Computed values

Task: estimate the DFT (PBEsol) result for cubic NbRb3Te4 in I-43m, #217.
Answer: cell volume per atom 41.2 Å³ per atom

Task: estimate the MACE-MPA-0 (machine-learned potential) result for monoclinic Ca3Sr2BaO6 in C2, #5.
Answer: cell volume per atom 20.0 Å³ per atom

Q: What does optPBE-vdW give for SrCrO2 in P4/mmm (+1% biaxial strain in the (100) plane)?
A: The cell volume per atom is 14.0 Å³ per atom.

Q: What does SOGGA11 give for monoclinic In2ScSiO2 in C2/c, #15 (at a pressure of 1 GPa)?
A: The cell volume per atom is 18.5 Å³ per atom.

Task: estimate the vdW-DF2 result for orthorhombic H5AsCl2 in Imm2, #44.
Answer: cell volume per atom 20.2 Å³ per atom

Task: estimate the DFT (PBEsol) result for tetragonal SnIn2S in I-42d, #122 ((001) in-plane biaxial strain of +4.5%).
Answer: cell volume per atom 31.4 Å³ per atom

Q: What does MACE-MPA-0 (machine-learned potential) give for cubic TlFeRuTa in F-43m, #216?
A: The cell volume per atom is 15.8 Å³ per atom.

Task: estimate the PET-MAD-S 1.6 (machine-learned potential) result for orthorhombic Zr2Si in Pnma, #62 ((001) in-plane biaxial strain of +1.2%).
Answer: cell volume per atom 20.2 Å³ per atom
As measured, unstrained Zr2Si (I4/mcm) has a volume of 19.29 Å³/atom (diffraction).

Task: estimate the SevenNet-l3i5+D3(BJ) (machine-learned potential) result for Zn2Sc3AlO8 in R-3m.
Answer: cell volume per atom 11.3 Å³ per atom

Q: What does hybrid DFT (HSE06) give for trigonal AlInP2 in P3m1, #156?
A: The cell volume per atom is 22.9 Å³ per atom.

Task: estimate the EAM (force field) result for tetragonal CuAu4 in I4/mmm, #139.
Answer: cell volume per atom 16.0 Å³ per atom

Task: estimate the DFT (r2SCAN) result for orthorhombic NiPt6ReMn in Fmm2, #42 (remark: doubtful).
Answer: cell volume per atom 14.6 Å³ per atom

Q: What does DFT (PBEsol) give for CaAu4In2Sn in R-3m?
A: The cell volume per atom is 20.8 Å³ per atom.

Q: What does PET-OMAD-S (machine-learned potential) give for orthorhombic ZnHgSeTe in Pmn21, #31 (-0.5% [100] uniaxial strain)?
A: The cell volume per atom is 27.9 Å³ per atom.

Task: estimate the HSE06+D3(BJ) result for orthorhombic C5H5BrClN in Pca21, #29.
Answer: cell volume per atom 12.4 Å³ per atom
In the lab, C5H5BrClN (Pca21) shows a volume of 12.89 Å³/atom (297 K, diffraction).

Task: estimate the DFT (PBEsol) result for Y4Pb3Si5 in C2.
Answer: cell volume per atom 23.5 Å³ per atom

Task: estimate the SevenNet-0 (machine-learned potential) result for B19 RhMo in Pmma, #51 ((100) in-plane biaxial strain of +2%).
Answer: cell volume per atom 15.2 Å³ per atom

Q: What does PET-OMat-S (machine-learned potential) give for hexagonal Ga4SbP3 in P63mc, #186?
A: The cell volume per atom is 22.9 Å³ per atom.

Q: What does PET-OMat-S (machine-learned potential) give for tetragonal Ni3Co4 in I4/mmm, #139?
A: The cell volume per atom is 10.8 Å³ per atom.

Q: What does SevenNet-l3i5 (machine-learned potential) give for orthorhombic Al12WTa3 in Immm, #71 ((001) in-plane biaxial strain of +3%)?
A: The cell volume per atom is 16.3 Å³ per atom.

Task: estimate the LAK result for tetragonal Zn2Hg3S5 in I-4m2, #119.
Answer: cell volume per atom 24.4 Å³ per atom

Q: What does HSE06+D3 give for C13H6S12 in P-1?
A: The cell volume per atom is 15.9 Å³ per atom.
When it is measured, the volume is 15.35 Å³/atom (150 K, diffraction).

Task: estimate the DFT (PBEsol) result for trigonal In6N4PAs in P3m1, #156 (at a pressure of 6 GPa).
Answer: cell volume per atom 17.7 Å³ per atom

Q: What does DFT (PBEsol) give for tetragonal Ga2In4AgLa in P4/mmm, #123?
A: The cell volume per atom is 23.1 Å³ per atom.